Computed values

With WC, we obtain for a (010)-oriented GeSi2N4 surface (space group P2_1/m) (7.4 Å slab) an ionization energy of 5.71 eV. With RPBE+D3+SOC, we obtain for a (100)-oriented film of ordered Ga0.8Al0.2P (t_film ≈ 9 Å, surface ∥ parent {310}_cubic, outermost Ga → B) an ionization energy of 5.44 eV. With PBE, we obtain for a (11-20)-oriented SnPbSeTe surface (space group R3m) (4.4 Å slab) an ionization energy of 4.61 eV. Calculations on a two-dimensional (2D) nanosheet of Ge2PBr with HSE06@PBE yield an ionization energy of 5.54 eV. With LDA, we obtain for a (100)-oriented θ-Al2O3 surface (space group C2/m) (5.8 Å slab) an ionization energy of 7.41 eV. Calculations on a (100)-oriented Ga2InP3 surface (space group Imm2) (7.9 Å slab) with LDA yield an ionization energy of 5.45 eV. With PBEsol, we obtain for a (11-20)-oriented AlGa2P3 surface (space group P3m1) (3.9 Å slab) an ionization energy of 5.80 eV. With HSE06, we obtain for a two-dimensional (2D) nanosheet of BiSbSeTe2 (remark: doubtful) an ionization energy of 6.04 eV. With PBEsol, we obtain for a (11-20)-oriented ordered Mg0.5Zn0.5O surface (space group R-3m) (9.0 Å slab) an ionization energy of 4.86 eV. With LDA, we obtain for a sheet of Bi2Te2S (space group R-3m) (1 layer) an ionization energy of 5.60 eV. With HSE06@PBE, we obtain for the (100) surface of HfO2 (space group P42/nmc) (7.2 Å film) an ionization energy of 7.13 eV. With LDA, we obtain for a sheet of Mo2SSe3 (space group Pmn21) (2 layers) (remark: doubtful) an ionization energy of 5.65 eV. With HSE06@PBE, we obtain for a sheet of alpha-GeSe (space group Pnma) (4 layers) an ionization energy of 4.82 eV. Experimentally, GeSe (orthorhombic (GeS-type, Pnma)) has an ionisation energy of 5.47 eV (photoemission). With PBE+D3(BJ), we obtain for the (110) surface of rock-salt BaS (space group Fm-3m) (20.2 Å film) an ionization energy of 3.82 eV. As measured, BaS (cubic, Fm-3m) has an ionisation energy of 4.9 eV (298 K, photoelectric threshold). Calculations on the (010) surface of SnSiO4 (space group Cmmm) (6.5 Å film) with PBE yield an ionization energy of 7.50 eV. With r²SCAN+D3(BJ), we obtain for a two-dimensional (2D) nanosheet of 2H-SnS2 (4-layer slab) an ionization energy of 6.93 eV. As measured, SnS2 (P-3m1) has an ionisation energy of 6.44 eV (single crystal, 300 K, slight surface contamination, possible band bending, XPS).